First-principles data

fergusonite LuNbO4 (C2/c), Br substituting for O (4-fold site), 1 in 16
functional: hybrid DFT (HSE06)
a-axis lattice constant: 7.177 Å
cell length b: 10.99 Å
cell parameter along the c axis: 5.157 Å
mean distance between the dopant and the closest atom: 2.694 Å
relative change in volume per atom: 6.928 %

V6AlGe (Pm-3), Ga substituting for Ge, 1 in 4
functional: DFT (r2SCAN)
a-axis lattice constant: 4.762 Å
average distance from the dopant site to its 12 nearest neighbors: 2.677 Å
relative change in volume per atom: 0.182 %

cubic RuTaSr2O6 (#225), bismuth-on-tantalum substitution (Bi_Ta), 1 out of 4
functional: DFT (r2SCAN)
a-axis lattice constant: 8.092 Å
average distance from the dopant site to its 6 nearest neighbors: 2.167 Å
relative change in volume per atom: 4.350 %

rhombohedral W2Ti2C3 (#160)
functional: DFT (r2SCAN)
a-axis lattice constant: 3.049 Å
cell parameter along the c axis: 29.61 Å

RhCo3Ni2Al6 (Fmmm), Fe substituting for Ni, 1 in 4
functional: DFT (r2SCAN)
remark: doubtful
a-axis lattice constant: 5.760 Å
cell length b: 5.761 Å
cell parameter along the c axis: 17.24 Å
average distance from the dopant site to its 8 nearest neighbors: 2.462 Å
relative change in volume per atom: -0.070 %

rutile tin dioxide (#136), zinc-on-tin substitution (Zn_Sn), 1 out of 8
functional: DFT (r2SCAN)
a-axis lattice constant: 4.758 Å
cell parameter along the c axis: 3.192 Å
average distance from the dopant site to its 6 nearest neighbors: 2.047 Å
relative change in volume per atom: -0.818 %

CaMgAg6 (Pmm2)
functional: DFT (PBEsol)
a-axis lattice constant: 4.806 Å
cell length b: 5.947 Å
cell parameter along the c axis: 5.112 Å

trigonal Ga3P2As (#156)
functional: DFT (r2SCAN)
a-axis lattice constant: 3.891 Å
cell parameter along the c axis: 19.27 Å

orthorhombic Bi4Hf4CdMg3 (#38)
functional: DFT (r2SCAN)
remark: doubtful: the k-mesh, or the interpolation on it, may be too coarse
a-axis lattice constant: 6.235 Å
cell length b: 6.250 Å

rhombohedral chromium gallium carbide (#160)
functional: DFT (PBEsol)
a-axis lattice constant: 2.821 Å
cell parameter along the c axis: 18.68 Å
mass density: 7.189 g cm⁻³
avg. NN distance r_NN: 2.109 Å
shortest interatomic contact: 1.942 Å
experiment: Cr2GaC (P63/mmc): density 6.81 g/cm³ (theoretical density from lattice parameters)

orthorhombic Al3CuPt4 (#69)
functional: DFT (r2SCAN)
a-axis lattice constant: 5.637 Å
cell length b: 5.641 Å
cell parameter along the c axis: 14.13 Å
mass density: 13.67 g cm⁻³
avg. NN distance r_NN: 2.628 Å
shortest interatomic contact: 2.605 Å

Zn3Al2Sn3N8 (P-4)
functional: DFT (r2SCAN)
a-axis lattice constant: 4.667 Å
cell parameter along the c axis: 9.306 Å

scheelite-type strontium molybdate (#88), rhodium-on-strontium substitution (Rh_Sr), 1 out of 4
functional: hybrid DFT (HSE06)
a-axis lattice constant: 5.319 Å
cell parameter along the c axis: 12.33 Å
average distance from the dopant site to its 8 nearest neighbors: 2.593 Å
relative change in volume per atom: -1.797 %

Ni2Co, (001) slab, film thickness ~12 Å, {111}-oriented with respect to the parent cubic axes
functional: DFT (PBEsol)
a-axis lattice constant: 4.237 Å
cell length b: 4.247 Å
avg. NN distance r_NN: 2.415 Å
separation of the outermost nuclei along the surface normal: 9.950 Å

orthorhombic GeSi2 (#53)
functional: hybrid DFT (HSE06)
a-axis lattice constant: 3.898 Å
cell length b: 11.70 Å
cell parameter along the c axis: 5.500 Å
mass density: 3.410 g cm⁻³
avg. NN distance r_NN: 2.370 Å
d_min (non-H atoms only): 2.356 Å

monoclinic In3AgAu6 (#11)
functional: DFT (r2SCAN)
a-axis lattice constant: 8.512 Å
cell length b: 4.642 Å
cell parameter along the c axis: 10.51 Å
mass density: 13.44 g cm⁻³
avg. NN distance r_NN: 2.797 Å
lattice angle β of the conventional cell: 103.6 degrees

rhombohedral AlGa3N2P2 (#160)
functional: DFT (r2SCAN)
a-axis lattice constant: 3.519 Å
cell parameter along the c axis: 34.84 Å

trigonal Mo3NbSSe7 (#156)
functional: r2SCAN+rVV10
a-axis lattice constant: 3.327 Å
cell parameter along the c axis: 25.91 Å

monoclinic Si2CN4 (#7)
functional: DFT (r2SCAN)
a-axis lattice constant: 7.373 Å
cell length b: 5.468 Å
cell parameter along the c axis: 4.850 Å

orthorhombic Ni2Pt3CoFe2 (#47), ruthenium-on-iron substitution (Ru_Fe), 1 out of 8
functional: DFT (r2SCAN)
a-axis lattice constant: 3.644 Å
cell length b: 3.810 Å
cell parameter along the c axis: 7.491 Å
average distance from the dopant site to its 12 nearest neighbors: 2.655 Å
relative change in volume per atom: 0.651 %

orthorhombic In3Sr5 (#69), cadmium-on-indium substitution (Cd_In) (site 1 of 3), 1 out of 12
functional: DFT (r2SCAN)
a-axis lattice constant: 12.46 Å
cell length b: 12.47 Å
cell parameter along the c axis: 16.40 Å
average distance from the dopant site to its 10 nearest neighbors: 3.805 Å
relative change in volume per atom: 0.129 %

fergusonite gadolinium niobate
functional: DFT (PBEsol)
a-axis lattice constant: 7.053 Å
cell length b: 11.03 Å
cell parameter along the c axis: 5.083 Å
mass density: 6.995 g cm⁻³
avg. NN distance r_NN: 1.957 Å
lattice angle β of the conventional cell: 131.0 degrees
experiment: b = 11.09 Å (diffraction, on the paper's own axes)

Bi8Te3 (R-3m)
functional: rVV10
a-axis lattice constant: 4.578 Å
cell parameter along the c axis: 66.78 Å

trigonal Na2H6PtO6 (#147)
functional: r2SCAN+D3(BJ)
a-axis lattice constant: 5.758 Å
cell parameter along the c axis: 4.544 Å
experiment: a = 5.831, c = 4.755 Å (diffraction)

LaYO2 (R-3m), Ti substituting for Y, 1 in 7
functional: DFT (PBEsol)
a-axis lattice constant: 3.814 Å
cell parameter along the c axis: 19.05 Å
average distance from the dopant site to its 2 nearest neighbors: 1.895 Å
relative change in volume per atom: -1.626 %

monoclinic Cu9ScCa2 (#12)
functional: DFT (r2SCAN)
a-axis lattice constant: 8.675 Å
cell length b: 5.013 Å
cell parameter along the c axis: 8.858 Å
mass density: 6.351 g cm⁻³
avg. NN distance r_NN: 2.580 Å
lattice angle β of the conventional cell: 108.9 degrees

Mg3Hg2Se5 (I-4m2)
functional: hybrid DFT (HSE06)
a-axis lattice constant: 4.288 Å
cell parameter along the c axis: 30.01 Å
mass density: 5.231 g cm⁻³
avg. NN distance r_NN: 2.607 Å
shortest interatomic contact: 2.579 Å

orthorhombic MoNbN2 (#51)
functional: DFT (r2SCAN)
a-axis lattice constant: 5.745 Å
cell length b: 2.907 Å
cell parameter along the c axis: 4.974 Å

LaPdAlGaGe (C2)
functional: DFT (r2SCAN)
a-axis lattice constant: 6.048 Å
cell length b: 10.76 Å
cell parameter along the c axis: 4.184 Å
mass density: 7.004 g cm⁻³
avg. NN distance r_NN: 2.671 Å
average bond length from Ga to its 4 closest atoms: 2.569 Å

trigonal NbTa2Cr3C6 (#156)
functional: DFT (PBEsol)
a-axis lattice constant: 3.063 Å
cell parameter along the c axis: 14.34 Å

o-silicon diphosphide (#62), germanium-on-phosphorus substitution (Ge_P) (site 1 of 4), 1 out of 32
functional: r2SCAN+D3(BJ)
a-axis lattice constant: 10.15 Å
cell length b: 3.451 Å
cell parameter along the c axis: 13.93 Å
average distance from the dopant site to its 3 nearest neighbors: 2.323 Å
relative change in volume per atom: 0.232 %

elpasolite CeNaCs2Cl6, rubidium-on-cesium substitution (Rb_Cs), 1 out of 8
functional: DFT (PBEsol)
a-axis lattice constant: 10.85 Å
average distance from the dopant site to its 12 nearest neighbors: 3.816 Å
relative change in volume per atom: -0.230 %